| Crystal | Symmetry | System | Theory | Remark | Result | measured |
|---|---|---|---|---|---|---|
| ScPtCu | I4mm | - | SCAN | - | mean density of states in a window of roughly ±0.2 eV centred on EF 0.491 states/eV per atom; ⟨vF⟩ 4.668 10⁵ m/s | - |
| TiMo3Ga2C2 | P3m1 | - | HSE06 | - | calculated electronic band gap 0.00 eV | - |
| Cu3Zn2Al | Cmmm | - | r2SCAN+D3(BJ)-ATM+SOC | - | enthalpy of formation -0.16 eV/atom | - |
| InAl2GaAs2Sb2 | Pm | - | LDA | - | E_mix (ref. InGa3As2Sb2 and InAl3As2Sb2, both Pm) 4.546 meV/atom | - |
| Ga3Al2AsSb4 | Imm2 | +0.75% uniaxial strain along [010] | HSE06 | - | largest As–ligand distance in the first coordination shell 2.547 Å; strain averaged over the two transverse directions -0.174 % | - |
| MgHgO2 | C2/c | - | PBEsol | - | εs 10.5 | - |
| MoSiSb | P4/nmm | - | SCAN | - | mean density of states in a window of roughly ±0.2 eV centred on EF 0.601 states/eV per atom | - |
| Al2SeS | R3m | on the lattice of Ga2SeS | HSE06+D3(BJ) | - | calculated electronic band gap 1.86 eV | - |
| NiPtAu8 | P4/m | - | EAM (force field) | - | bulk modulus B0 167 GPa | - |
| NbZn2 | I4/mmm | - | HSE03 | - | mean density of states in a window of roughly ±0.2 eV centred on EF 0.277 states/eV per atom; ⟨vF⟩ 7.356 10⁵ m/s; polycrystalline shear modulus in the Voigt-Reuss-Hill approximation 66.22 GPa; Hill Young's modulus EH 168.7 GPa; ν_VRH 0.274; longitudinal wave speed cL in a polycrystal 5.150 km/s | - |
| KRb3Pt2H4 | P-4m2 | - | r2SCAN | - | lowest zone-center optical phonon frequency (negative if imaginary) 34.18 cm-1; ⟨ε∞⟩ 3.220; mean long-wavelength refractive index 1.794; optical anisotropy Δn (ne − no) -0.018 | - |
| WSi | P4/nmm | +2% uniaxial strain parallel to [100] | LDA | - | mean density of states in a window of roughly ±0.2 eV centred on EF 0.262 states/eV per atom; ⟨vF⟩ 4.602 10⁵ m/s; strain energy 4.930 meV/atom; tension-positive uniaxial stress 5.683 GPa | - |
| CaScCu2Ga2 | P-3m1 | - | PBEsol+SOC | - | mean density of states in a window of roughly ±0.2 eV centred on EF 0.479 states/eV per atom | - |
| Cu2Al | P-3m1 | - | PBEsol | - | enthalpy of formation -0.21 eV/atom | Cu2Al (phase not stated): formation enthalpy -16.5 kcal/mol (298 K) |
| LaPtAs | I41md | (110) biaxial strain, ε∥ = +3%, ε⊥ = 0 | r2SCAN | without LO-TO splitting | highest optical phonon frequency at Γ 196 cm-1 | - |
| Ta2BP | P63/mmc | - | OFR2 | - | mean density of states in a window of roughly ±0.2 eV centred on EF 0.217 states/eV per atom | - |
| MnSn2 | Pnnm | - | HSE06 | not the ground state; doubtful: it relaxed to a cell whose proportions differ from the given one's by over 8% | calculated electronic band gap 0.00 eV | - |
| PdAgO2 | Pmmm | +2% biaxial strain in the (001) plane, other dimensions held | BEEF-vdW | - | mean density of states in a window of roughly ±0.2 eV centred on EF 0.497 states/eV per atom; ⟨vF⟩ 2.944 10⁵ m/s; strain energy 6.854 meV/atom; direction-averaged in-plane stress σip (positive for tension) 3.878 GPa | - |
| Y4InGaN6 | P2/m | - | PBEsol | - | mean atomic volume 13.2 A^3/atom | - |
| CaAu2 | Imma | - | r2SCAN | doubtful: two programs disagree under PBEsol | length of lattice vector c 8.204 Å | a = 4.6, b = 7.085, c = 8.055 Å (diffraction, on the paper's own axes) |
| AlNbO4 | I-4m2 | - | r2SCAN | doubtful | average electron effective mass 0.57 m₀ | - |
| BaCaAg4S4 | C2/m | - | HSE06 | doubtful: it includes the strain energy of another functional's geometry | E_mix (ref. CaAg2S2 and BaAg2S2, both P-3m1) 20.71 meV/atom | - |
| ZrAl2Ga | I4/mmm | - | r2SCAN | without LO-TO splitting | highest optical phonon frequency at Γ 304 cm-1 | - |
| BaSc2La | P4/mmm | - | PBEsol | - | lowest zone-center optical phonon frequency (negative if imaginary) 48.96 cm-1 | - |
| LaCo2Ga2 | I4/mmm | - | WC | - | mean density of states in a window of roughly ±0.2 eV centred on EF 0.557 states/eV per atom | - |
| BaCa2S3 | P-3m1 | - | PBEsol | - | bulk modulus B0 55 GPa | - |
| ScBrI2 | Cm | - | BEEF-vdW | - | bulk modulus B0 6 GPa | - |
| CoCuIn3 | P3m1 | ε_biax = +3% in the (11-20) plane | r2SCAN | - | λ 0.177; mean free path of electrons at 300 K 14.63 nm | - |
| Cd5HgS4Se2 | P3m1 | - | HSE06 | - | calculated electronic band gap 1.39 eV | - |
| CaSnCl4 | C2/m | - | r2SCAN+rVV10 | - | mean atomic volume 28.6 A^3/atom | - |
| MgSc2Sn | P4/mmm | - | PBEsol | - | Debye temperature from elastic wave velocities 359.5 K | - |
| Hf2SiPTe2 | P-4m2 | - | rVV10 | - | second-order elastic constant C33 52.60 GPa; second-order elastic constant C44 17.63 GPa; ν_VRH 0.236 | - |